Calculated properties

[GGA-PBEsol] Sn2Ge5Si (I-4), Al incorporated on the Si sublattice (AlSi), 1 out of 4 (remark: doubtful): substitution energy = 0.17 eV
[SevenNet-l3i5 (machine-learned potential)] VSiC2 (P3m1), Ga incorporated on the Si sublattice (Ga_Si), 1 out of 9: substitution energy = 1.20 eV
[PET-MAD-S 1.6 (machine-learned potential)] Si5C4Ge (I-4), neutral missing Ge atom (VGe), 40-atom cell, μi = μi(pure element): E_f = 2.54 eV
[MACE-MPA-0 (machine-learned potential)] ScGaAl2N4 (P3m1), neutral Al-on-Ga antisite (AlGa), 32-atom cell, μi = μi(pure element): E_f = -1.81 eV
[HSE06@PBE] MgZnO2 (P3m1), (11-20) surface, 6.5 Å film: conduction band minimum below the vacuum level = 3.25 eV
[LDA] WMoSeTeS2 (P3m1) (remark: doubtful: it includes the strain energy of another functional's geometry): WMoSeTe3–WMoSeS3 mixing energy (P3m1 endmembers as reference) = 14.78 meV per atom
[rev-vdW-DF2] 2H-MoTe2 (remark: doubtful: two programs disagree under rev-vdW-DF2): directionally averaged hole effective mass (harmonic mean) = 1.357 mₑ
[GGA-PBEsol] TiTaCo3Al3 (P-4m2), neutral Al-on-Ti antisite (AlTi), 32-atom cell, μi = μi(pure element): E_f = 0.03 eV
[GGA-PBE] GaAlPSb(11-20) surface (R3m), 4.1 Å thick: mean nearest-neighbour (NN) spacing = 2.403 Å, slab thickness between the outermost nuclei = 3.016 Å, shortest interatomic contact = 2.316 Å
[r²SCAN] filled skutterudite LaRu4P12: length of lattice vector a = 8.085 Å; vs experimental value: a = 8.06 Å (filled skutterudite)
[r²SCAN] fcc La(001) surface (Fm-3m), 12.8 Å thick: calculated bandgap = 0.00 eV; vs experimental value: bulk La (Fm-3m): band gap 0 eV (a metal, no gap)
[GGA-PBE] MoTe4Br, free-standing 2D crystal: calculated largest spacing between adjacent energy levels near the Fermi level = 0.992 eV, calculated energy gap between occupied and unoccupied states = 0.992 eV